1. ordered TiTa0.75Nb0.25C2 [C2/m]: HSE bulk modulus B 310 GPa
2. ordered CoGe0.2Si0.8 [P4/m], (110) surface plane, 13.6-Å-thick slab: r²SCAN work function 4.7 eV
3. Na2Li2SrP2 [R-3m], (11-20) surface, 6.6 Å film: HSE12s (remark: doubtful: it includes the strain energy of another functional's geometry) specific surface energy 0.8 J/m²
4. Ti2N [P-31m], (10-11) surface, 12.9 Å film: GGA-PBEsol work function 3.0 eV
5. CaCoMnGe2 [I-4m2]: PET-OMat-S (machine-learned potential) formation enthalpy -0.4 eV atom⁻¹
6. ordered Mg0.5Cd0.5S [R3m], (11-20) surface plane, 4.1-Å-thick slab: r2SCAN+D3(BJ)-ATM electron affinity 3.4 eV
7. La3RhAg2In3 [P-62m], (10-10) surface plane, 13.0-Å-thick slab: r²SCAN computed band gap 0.0 eV
8. GaAlSe3 [R3c], (11-20) surface plane, 9.7-Å-thick slab: r²SCAN (remark: doubtful: the cells may differ in a second way, such as a distortion that only some of them made, so their differences needn't come from the stated change) electron affinity 4.3 eV
9. ZrICl [C2/m], nanosheet, layer number N = 1: mBEEF IP 4.6 eV
10. Ga4Al2P3As3 [P-4m2], Sn substituting for Ga (site 1 of 2), 1 in 16: r²SCAN unit cell dimension a 3.956 Å, lattice parameter c 16.72 Å, mean distance between the dopant and its 4 nearest neighbours 2.592 Å, change in average atomic volume 1.195 %
11. Ba2CoGe2O7 [P-42_1m]: GGA-PBEsol largest on-site spin moment 2.421 Bohr magnetons; vs measured: ordered moment = 2.81 μB (for Co, extrapolated to 0 K, by neutron diffraction, on a single crystal)
12. M-type gadolinium tantalate [C2/c], point defect Ti_{Gd}, 1 out of 4: GGA-PBEsol (remark: doubtful) unit cell dimension a 6.889 Å, length of lattice vector b 10.94 Å, lattice parameter c 4.991 Å, mean distance between the dopant and its 8 nearest neighbours 2.305 Å, change in average atomic volume -3.422 %
13. HfZr2Co3 [P-3m1]: r²SCAN spin polarization ratio near the Fermi energy 58.97 %
14. Ta2W3Mo2 [R-3m], (10-11) surface, 11.4 Å film: DFT-LDA work function 3.8 eV
15. isoferroplatinum (FePt3): PBEsol+DMFT maximum dynamically screened moment of a d shell in the paramagnetic state 2.890 Bohr magnetons, highest instantaneous on-site magnetic moment of the d electrons 3.037 Bohr magnetons
16. La8AgGa2 [C2/m]: vdW-DF2 (remark: doubtful: it includes the strain energy of another functional's geometry) formation enthalpy -0.2 eV atom⁻¹
17. Ti2Ir3Rh3 [P-6m2], point defect V_{Rh}×, 24 atoms per supercell: GGA-PBEsol mean density of states in a window of roughly ±0.4 eV centred on EF 0.874 states/eV per atom
18. KAg3ZrSe4 [P-43m]: GGA-PBEsol bulk modulus B 35 GPa
19. Ti2Ni [I4/mmm]: PBEsol+SOC mean density of states in a window of roughly ±0.2 eV centred on EF 0.792 states/eV per atom
20. α-Bi2O3 [P21/c]: SevenNet-0 (machine-learned potential) volume 17 Å³/atom; vs measured: volume = 16.47 Å³/atom (diffraction)
21. Sc2CuGa3 [P3m1], (11-20) surface plane, 10.5-Å-thick slab: r²SCAN specific surface energy 1.6 J/m²
22. ordered GeS0.5Te0.5 [P2_1/m], (100) surface plane, 11.5-Å-thick slab: MACE-MPA-0 (machine-learned potential) (remark: doubtful: the cells may differ in a second way, such as a distortion that only some of them made, so their differences needn't come from the stated change) specific surface energy 0.0 J/m²
23. Ti4Nb3 [I4/mmm]: HISS computed band gap 0.0 eV
24. lithium thioindate (LiInS2) [Pna2_1], point defect V_{In}×, 32 atoms per supercell: PBEsol+D3(BJ) total spin moment ms of the cell 1 Bohr magnetons, largest on-site spin moment 0.264 Bohr magnetons
25. Si2Se [Cmcm], nanosheet, 2 monolayers: DFT-LDA cleavage energy Ecl 0.2 J/m²
26. ZrRu17 [C2/m], close pair: TM mean density of states in a window of roughly ±0.4 eV centred on EF 0.885 states/eV per atom
27. AsTeS2 [P1]: rVV10 bulk modulus B 12 GPa
28. FeSb2Se4 [P-1], As substituting for Se (site 2 of 4), 1 in 16: r²SCAN (remark: not the ground state; doubtful) substitutional energy 0.8 eV
29. BiAlTe3 [P21/m], (010) surface, 8.3 Å film: HSE computed lowest direct band-gap energy E_dir 1.542 eV
30. ordered HgGeP1.5As0.5 [C2]: PBEsol+D3(BJ) computed band gap 0.0 eV
31. VRh8, thin film exposing the (100) face, film thickness ~8 Å, {110}-oriented with respect to the parent cubic axes, Ni in place of the outermost Rh: DFT-LDA (remark: doubtful) work function 4.5 eV
32. CN [Pnnm], (010) surface, 13.2 Å film: BLYP+D3(BJ) (remark: doubtful: it includes the strain energy of another functional's geometry) specific surface energy 2.3 J/m²